rutile VO2 | DFT-PBE | density 4.563 g/cm³ | mean distance to the nearest neighbour 1.931 Å | lattice constant a 4.601 Å | lattice constant c 2.852 Å | shortest distance from V to another atom 1.931 Å; vs experimental value: density 4.65 g/cm³ (C4 (rutile type)), a = 4.53, c = 2.869 Å (rutile, high-temperature tetragonal phase)
Sn3MoSe4Te4 [P3m1, No. 156] | DFT-PBE (remark: doubtful: it includes the strain energy of another functional's geometry) | formation energy -0.06 eV/atom
Au5Cu3Sn8 [C2/m, No. 12], under biaxial strain of +1.5% in the (001) plane | MACE-MPA-0 (machine-learned potential) | volume 22.4 Å³/atom
YSc3InN5 [Cm, No. 8], under biaxial strain of -0.5% in the (010) plane | PET-OMAD-S (machine-learned potential) | energy relative to the unstrained cell 0.771 meV/atom | mean in-plane stress, positive in tension -2.040 GPa
Al3Ge2 [P4/mbm, No. 127] | DFT-r2SCAN (remark: doubtful) | density of states within about 0.2 eV of the Fermi level 0.319 states/eV per atom
BaSrIn4As4 [P-3m1, No. 164] | PET-OMat-S (machine-learned potential) | lowest optical phonon at the zone centre (negative if imaginary) 33.23 cm⁻¹
SrCaCu2O4 [P4/mmm, No. 123], under biaxial strain of +1% in the (001) plane | DFT-PBEsol (remark: doubtful) | mean in-plane stress, positive in tension 4.236 GPa
YTaO4 [P-4m2, No. 115], P = 2.5 GPa | GW (G0W0@PBE) | theoretical smallest direct gap 4.168 eV; vs experimental value: YTaO4 (C2/c) at ambient pressure: band gap 5.0 eV (transmittance)
MgHgI4 [P-4m2], -0.75% biaxial strain in the (001) plane | PBE+D3(BJ) | strain normal to the (001) plane 0.994 %
Y2Ti2O5S2 [I4/mmm, No. 139] | DFT-PBEsol (remark: doubtful) | mean electronic relative permittivity 6.941 | long-wavelength refractive index (mean over directions) 2.635
Li4ZrS3O [Cmc21], +1.6% uniaxial strain along [100] | DFT-PBE | lattice constant a 9.932 Å | lattice constant b 8.790 Å | lattice constant c 7.371 Å | density 2.386 g/cm³ | mean distance to the nearest neighbour 2.169 Å | shortest distance from O to its first shell of neighbours 1.965 Å
Ga2AlAs3 [I-4m2, No. 119] | DFT-r2SCAN | formation energy -0.51 eV/atom